rhombohedral SnZnTe2 (space group No. 160) was studied in GLLB-SC, where its theoretical direct band gap equals 0.902 eV.
monoclinic Al2Ga2P2AsSb (space group No. 8) was studied in HSE06@PBE, where its theoretical direct band gap equals 1.243 eV.
trigonal Sn3S5Se (space group No. 156) ([0001] axis strained uniaxially by -3%) was studied in HSE06@PBE, where its theoretical direct band gap equals 1.953 eV.
Within GLLB-SC, Ga2B3N3As2 (space group Cm) (at 2 GPa) is found to have a theoretical direct band gap of 1.292 eV.
wurtzite AlAs (under biaxial strain of +3% in the (0001) plane) was studied in PBEsol+D3(BJ), where its theoretical direct band gap equals 1.082 eV. Experiment gives unstrained AlAs (F-43m) a smallest direct gap of 3.1 eV.
matlockite PbFCl ([001] axis strained uniaxially by -1.5%) was studied in HSE06@PBE, where its theoretical direct band gap equals 4.531 eV. In experiments on unstrained PbFCl (P4/nmm), the band gap is 5.2 eV (single crystal, reflection spectroscopy).
B1 MgO ([111] axis strained uniaxially by +3%) was studied in GW (G₀W₀@LDA), where its theoretical direct band gap equals 7.132 eV. Experimentally, unstrained MgO (Fm-3m) has a band gap of 7.7 eV (approximate).
monoclinic ordered Cs0.5Rb1.5Se3 (space group No. 8) (under biaxial strain of -3% in the (001) plane) was studied in DFT-LDA, where its theoretical direct band gap equals 0.777 eV.
Within r2SCAN meta-GGA, monoclinic Mg2GeSiO6 (space group No. 9) ([010] axis strained by +3.6%, remaining dimensions unchanged) is found to have a theoretical direct band gap of 4.289 eV.
orthorhombic ordered W0.5Mo0.5O3 (space group No. 74) (1.5 GPa) was studied in HSE06@PBE, where its theoretical direct band gap equals 1.808 eV.
Within r2SCAN meta-GGA, cubic PbTiO3 (space group No. 221) (with the lattice vectors of PbHfO3) is found to have a theoretical direct band gap of 2.007 eV.
monoclinic ordered CdS0.5Se0.5 (space group No. 8) ([100]–[010] shear strain: +4.5%) was studied in DFT (PBE), where its theoretical direct band gap equals 0.660 eV.